DFT results

MgCo2 (Fd-3m), spins parallel
functional: LDA
density of electronic states g(E) within roughly 0.2 eV on either side of the Fermi level: 1.275 states/eV per atom
spin polarisation of the electronic states near the Fermi level: -63.87 %
max. atomic spin moment m$_s$: 1.445 μ_B

La2N3 (P-3m1)
functional: PET-OMat-S (machine-learned potential)
remark: without LO-TO splitting
ω$_{max}$(Γ): 344 cm⁻¹

Au$_3$Bi (I4/mmm)
functional: WC
density of electronic states g(E) within roughly 0.2 eV on either side of the Fermi level: 0.429 states/eV per atom
⟨v$_F$⟩: 6.632 10⁵ m/s

ZnAl$_2$O$_4$ (P-42m)
functional: PBEsol
second-order elastic constant C$_{33}$: 147.5 GPa
second-order elastic constant C$_{44}$: 62.86 GPa
Poisson's ratio ν$_H$ in the Hill approximation: 0.310
longitudinal wave speed c$_L$ in a polycrystal: 7.104 km s⁻¹
shear sound speed (polycrystalline): 3.727 km s⁻¹
elastic-constant Debye temperature T$_D$: 546.7 K

Ta3WTi2C6 (P-3m1)
functional: r²SCAN+rVV10
E$_f$: -0.73 eV atom⁻¹

CaZrSiGeO$_7$ (P1), -1.6% biaxial strain in the (001) plane
functional: rigid-ion Morse (force field)
E(ε) − E(0): 5.317 meV atom⁻¹
average in-plane stress (σ$_{xx}$ + σ$_{yy}$)/2 (tensile > 0): -4.146 GPa

Bi$_3$Se$_4$ (R-3m), -1% biaxial strain in the (0001) plane
functional: r²SCAN+D3(BJ)
volume: 28.9 Å³ per atom
observed: unstrained Bi3Se4 (R-3m): volume = 29.67 Å³/atom (diffraction)

Ba$_2$Ag$_4$Sn$_3$Bi (P-4m2)
functional: HSE06
density of electronic states g(E) within roughly 0.2 eV on either side of the Fermi level: 0.326 states/eV per atom

Mn$_3$Ge (Pm-3m), -3% uniaxial strain along [001]
functional: PET-OMat-S (machine-learned potential)
volume: 12.2 Å³ per atom

Ta3W3Mo2 (Immm), -1.2% uniaxial strain along [001]
functional: r²SCAN
density of electronic states g(E) within roughly 0.2 eV on either side of the Fermi level: 0.471 states/eV per atom
E(ε) − E(0): 2.263 meV atom⁻¹
σ$_{uniaxial}$ (tensile > 0): -3.531 GPa

LaAuSi (P6$_3$mc)
functional: PBEsol
E$_f$: -0.88 eV atom⁻¹

YWAs$_3$ (P2$_1$/m), -1.5% biaxial strain in the (001) plane
functional: r²SCAN
a-axis lattice constant: 7.253 Å
lattice parameter b: 4.214 Å
lattice parameter c: 10.12 Å
crystal density: 5.587 g cm⁻³
average nearest-neighbor distance ⟨d$_{NN}$⟩: 2.489 Å
minimum distance from W to its nearest neighbors: 2.357 Å

Ti$_2$Cr$_2$C$_3$N (R-3m)
functional: r²SCAN+rVV10
E$_f$: -0.69 eV atom⁻¹

Ta (Fd-3m)
functional: r²SCAN
density of electronic states g(E) within roughly 0.2 eV on either side of the Fermi level: 1.050 states/eV per atom

HfZr$_2$Pt$_4$Ge$_4$ (Immm)
functional: PBEsol
E$_f$: -0.81 eV atom⁻¹

La$_2$Pt$_4$InSi$_3$ (P-4m2), -1% biaxial strain in the (001) plane
functional: PBEsol
remark: doubtful
density of electronic states g(E) within roughly 0.2 eV on either side of the Fermi level: 0.517 states/eV per atom